| crystal | space group | system | method | result | expt. |
|---|---|---|---|---|---|
| PbSi5 | C2/m | - | PET-OMat-S (machine-learned potential) | frequency of the lowest Γ-point optical mode (negative values denote imaginary frequencies) 39.53 cm^-1 | - |
| Pb2GeSi5 | Cm | - | MACE-MPA-0 (machine-learned potential) | compression modulus 50 GPa | - |
| CsGeH6KO6 | R3, No. 146 | - | SevenNet-0 (machine-learned potential) | heat of formation -1.36 eV atom⁻¹ | - |
| scandium indium oxide ScInO3 | P6_3/mmc, No. 194 | pressure: 6 GPa | PBE0 | calculated minimum direct energy gap 4.902 eV | - |
| hafnium tungsten oxide HfWO5 | Pm, No. 6 | under biaxial strain of -1.5% in the (100) plane | PBEsol | maximum first-shell W–neighbour separation r_max 2.106 Å; relative change in the (100) interplanar spacing 0.851 % | - |
| calcium cadmium arsenide CaCd2As2 | P-3m1, No. 164 | - | MACE-MPA-0 (machine-learned potential) | mean atomic volume 24.9 Å³/atom | volume = 23.99 Å³/atom (diffraction) |
| Ba2Hf4O12PbSr | I4/mmm, No. 139 | - | HSE06@PBE | calculated energy gap 5.34 eV | - |
| strontium hafnium tin oxide Sr3Hf2SnO9 | P4/mmm, No. 123 | pressure: 2.5 GPa | LAK | conduction-band effective mass 0.45 m0 | - |
| PbS2Sb | P6_3/mmc, No. 194 | - | r2SCAN+rVV10 | calculated energy gap 0.00 eV | - |
| cesium rubidium iron fluoride CsRb2Fe2F7 | I4/mmm, No. 139 | - | PBE+U | largest local magnetic moment (spin contribution) 3.770 μB | - |
| GeInSbSe4 | I-4m2 | - | PBEsol | heat of formation -0.24 eV atom⁻¹ | - |
| zinc selenide ZnSe | P6_3/mmc, No. 194 | - | r2SCAN+D3(BJ) | heat of formation -0.52 eV atom⁻¹ | ZnSe (cubic, F-43m): formation enthalpy = -168 kJ/mol |
| yttrium scandium indium nitride Y3Sc2InN6 | Cm, No. 8 | - | PET-OMat-S (machine-learned potential) | Hill-averaged shear modulus GH 105.5 GPa; isotropic Young's modulus in the Voigt–Reuss–Hill (VRH) scheme 261.2 GPa | - |
| zirconium bromide ZrBr3 | P6_3/mcm, No. 193 | under biaxial strain of +0.8% in the (11-20) plane | optB88-vdW | energy relative to the unstrained structure 0.788 meV atom⁻¹; avg. in-plane stress (+ = tension) 0.437 GPa | - |
| platinum germanide PtGe | Pm-3m, No. 221 | - | PBEsol | mean density of states in a window of roughly ±0.2 eV centred on EF 0.501 states/eV per atom; mean Fermi velocity ⟨vF⟩ 7.601 10⁵ m/s | - |
| AlSb | F-43m | +1.5% uniaxial strain along [001] | r2SCAN | ⟨ε∞⟩ 10.18 | unstrained AlSb (cubic, F-43m): electronic permittivity = 10.24 |